Computed values

Q: What does MS2 give for diopside (calcium magnesium metasilicate)?
A: The elastic stiffness constant C33 is 274 GPa, the elastic stiffness constant C44 is 80.8 GPa and the elastic stiffness constant C66 is 75.3 GPa.

Q: What does r2SCAN+rVV10 give for CdI2-type nickel ditelluride?
A: The average volume per atom is 22.6 Å^3/atom.
Measurements on NiTe2 (P-3m1) find a volume of 22.94 Å³/atom (diffraction).

Q: What does GGA-PBE give for cubic Ru₂VSi (Fm3̄m) (remark: in its own antiferromagnetic order)?
A: The net magnetization is 0.00 μB/atom.

Task: estimate the vdW-DF3-opt2 result for B20 manganese monosilicide (P2₁3).
Answer: a 4.499 angstrom
Experiment gives MnSi (P213) a = 4.548 Å (B20 (FeSi type)).

Task: estimate the r²SCAN result for wolframite-type manganese tungstate.
Answer: energy of cohesion 6.06 eV atom⁻¹

Q: What does r2SCAN+D4 give for CrSi (P213)?
A: The ΔHf is -0.21 eV atom⁻¹.
In experiments on it, the formation enthalpy is -15 kcal/mol (298 K).

Q: What does HLE17 give for orthorhombic CsErZnTe₃ (Cmcm) (on the r2SCAN+rVV10 structure) (remark: 4f levels left out)?
A: The theoretical smallest direct gap is 1.92 eV.
In the lab, it shows a band gap of 2.12 eV (orthorhombic, approximate).

Q: What does revPBE+D3 give for chalcopyrite ZnGeAs2 (I-42d)?
A: The P-wave velocity is 4.77 km s⁻¹, the transverse sound velocity is 2.71 km s⁻¹ and the characteristic Debye temperature Θ is 316 K.
Measurements on it find a transverse speed of sound of 2.73 km/s and a Debye temperature of 263 K (from elastic constants).

Q: What does r²SCAN give for orthorhombic Tl₂Cu₂SnS₄ (Ibam)?
A: The theoretical smallest direct gap is 0.82 eV.

Q: What does vdW-DF2 give for wurtzite cadmium sulfide (P6₃mc)?
A: The ΔHf is -0.71 eV atom⁻¹.
As measured, it has a formation enthalpy of -161.9 kJ/mol (greenockite, 298.15 K).

Task: estimate the r2SCAN with independent particles and G0W0's gap result for scheelite calcium tungstate (on the r2SCAN structure).
Answer: high-frequency dielectric constant 3.69
In the lab, it shows an electronic permittivity of 3.75 (scheelite, along c).

Task: estimate the vdW-DF-cx result for orthorhombic LuNiC₂ (Amm2).
Answer: ΔHf -0.40 eV atom⁻¹

Q: What does rVV10 give for cubic europium titanate (Pm3̄m) (remark: in its own antiferromagnetic order)?
A: The net magnetization is 0.00 μB/atom.
Experiment gives EuTiO3 (perovskite, slightly tetragonal at low temperature, I4/mcm) a saturation moment per atom of 1.346 μB (powder, SQUID magnetometry).

Task: estimate the HSE06, corrected for spin-orbit coupling result for PbAlO(BO3) (Pnma).
Answer: theoretical electronic band gap 3.99 eV

Q: What does revPBE+D3 give for L12 FePd₃ (Pm3̄m)?
A: The net magnetization is 1.07 μB/atom.
As measured, it has a saturation moment per atom of 0.975 μB (Cu3Au type (L1_2)).

Q: What does GGA-PBE give for olivine lithium iron phosphate (remark: in its own antiferromagnetic order)?
A: The net magnetization is 0.00 μB/atom.
In experiments on it, the saturation moment per atom is 0.6286 μB (orthorhombic olivine, single crystal, in a saturating field, 5 K, pulsed-field magnetization).